At the r²SCAN level, Rb2NiP2 (rubidium nickel phosphide) (space group #74) shows an average volume per atom of 42.7 Å^3/atom.
At the GGA-PBEsol level, Cs2AgF6 (cesium silver fluoride) (space group #63) shows an average volume per atom of 19.0 Å^3/atom.
Measurements on NaVO3 (Pnma) find a volume of 13.85 Å³/atom (diffraction). At the r²SCAN level, β-NaVO3 shows an average volume per atom of 13.7 Å^3/atom.
According to r2SCAN+U+rVV10, MnVO4 (manganese vanadium oxide) (space group #12) has an average volume per atom of 11.8 Å^3/atom.
At the r²SCAN level, ScCoAl5 intermetallic (space group #123) shows an average volume per atom of 15.9 Å^3/atom.
According to r²SCAN, GaAl3N4 (space group P3m1) has an average volume per atom of 10.7 Å^3/atom.
At the r2SCAN+rVV10 level, TlAlCl4 (space group I41/a) shows an average volume per atom of 28.3 Å^3/atom.
According to HSE06+D3, NaAg5I6 (sodium silver iodide) (space group #156) has an average volume per atom of 31.8 Å^3/atom.
According to r2SCAN+U, Sr2CoRhO6 (strontium cobalt rhodium oxide) (space group #2) has an average volume per atom of 12.2 Å^3/atom.
At the r2SCAN+rVV10 level, Hg3ReO6 (mercury rhenium oxide) (space group #2) shows an average volume per atom of 17.6 Å^3/atom.
According to r²SCAN, ZrFe2Si2 (zirconium iron silicide) (space group #139) has an average volume per atom of 14.3 Å^3/atom.
According to r²SCAN, ThCoNi4 (space group P-6m2) has an average volume per atom of 13.8 Å^3/atom.
At the r2SCAN+rVV10 level, FeHfI3Cl3 (space group #31) shows an average volume per atom of 31.8 Å^3/atom.
According to r2SCAN+rVV10, Ti2SnS5 (space group P21/m) has an average volume per atom of 22.2 Å^3/atom.
At the r2SCAN+rVV10 level, Ga(OH)F2 (space group #5) shows an average volume per atom of 9.4 Å^3/atom.
At the HSEsol level, vacancy-ordered double perovskite Cs2HfBr6 shows an average volume per atom of 35.8 Å^3/atom.
According to r²SCAN, PbZn2O4 (lead zinc oxide) (space group #65) has an average volume per atom of 12.3 Å^3/atom.
At the r²SCAN level, LuScOs2 intermetallic (space group #225) shows an average volume per atom of 17.4 Å^3/atom.
At the GGA-PBE level, CaIn2Bi2 (space group P63/mmc) shows an average volume per atom of 35.5 Å^3/atom.
According to r2SCAN+rVV10, Cs3Sb2Te3 (space group #146) has an average volume per atom of 47.2 Å^3/atom.
Measurements on BaIn2P2 (P21/m) find a volume of 26.92 Å³/atom (90 K, diffraction). According to r²SCAN, BaIn2P2 (barium indium phosphide) (space group #11) has an average volume per atom of 27.8 Å^3/atom.
According to r2SCAN+rVV10, CdGa4Sb4Te (space group #44) has an average volume per atom of 29.6 Å^3/atom.
According to r²SCAN, α-ZrNI (space group Pmmn) has an average volume per atom of 25.3 Å^3/atom.
Measurements on KSi2BO6 (P212121) find a volume of 12.23 Å³/atom (diffraction). At the r²SCAN level, KSi2BO6 (space group #1) shows an average volume per atom of 12.3 Å^3/atom.